DFT results

ThInTe [P4/nmm] / PBEsol / incompressibility 75 GPa
InGaAlAs3 [Imm2] / PET-OMAD-S (machine-learned potential) / incompressibility 61 GPa
InAlPAs [Pmm2], fixed InGaPAs cell / PBE / incompressibility 61 GPa
In6AlP7 [R3m] / PET-MAD-S 1.6 (machine-learned potential) / incompressibility 67 GPa
HfNbC2 [P4/mmm] / MACE-MPA-0 (machine-learned potential) / incompressibility 301 GPa
HfWO4 [P2_1] / PET-MAD-S 1.6 (machine-learned potential) / incompressibility 202 GPa
MoSi2-type Zr2Pd / PET-OMat-S (machine-learned potential) / incompressibility 117 GPa
ZnAg3 [Pm-3m] / CHGNet 0.3.0 (machine-learned potential) / incompressibility 90 GPa
wurtzite CdTe [P63mc] / AM05 / incompressibility 36 GPa; vs expt.: CdTe (F-43m): bulk modulus = 43.7 GPa
La4N2Se3 [Pnnm] / MACE-MPA-0+D3(BJ) (machine-learned potential) (remark: doubtful: it relaxed to a cell whose proportions differ from the given one's by over 8%) / incompressibility 48 GPa
MgZnSn4O10 [Amm2] / rigid-ion Morse (force field) / incompressibility 148 GPa
NaAgCl2 [P3m1] / PET-OMAD-S (machine-learned potential) / incompressibility 34 GPa
GeTa2C2Sn [P3m1] / PET-MAD-S 1.6 (machine-learned potential) / incompressibility 141 GPa
Hf2Ag [Cmmm] / PET-OMat-S (machine-learned potential) / incompressibility 99 GPa
Zr5TiN6 [C2/m] / PET-OMat-S (machine-learned potential) / incompressibility 237 GPa
In3Ga2AlAs6 [P3m1] / PET-OMat-S+D3(BJ) (machine-learned potential) / incompressibility 61 GPa
InGa2Sb3 [P3m1] / PBEsol / incompressibility 47 GPa
InSc3O6 [R3] / MACE-MPA-0 (machine-learned potential) / incompressibility 164 GPa
BaAg2Se2 [I4/mmm] / PBE / incompressibility 48 GPa
ThZr2O6 [C2/m] / PBEsol / incompressibility 141 GPa
cubic tungsten trioxide / PBE / incompressibility 232 GPa; vs expt.: WO3 (P21/c): bulk modulus = 27 GPa
AgCuSc2S4 [I-4] / MACE-MPA-0 (machine-learned potential) / incompressibility 59 GPa
SnGe9 [Imm2] / PBE+D3 / incompressibility 54 GPa
Li2ClF [P4/mmm] / PET-MAD-S 1.6 (machine-learned potential) / incompressibility 43 GPa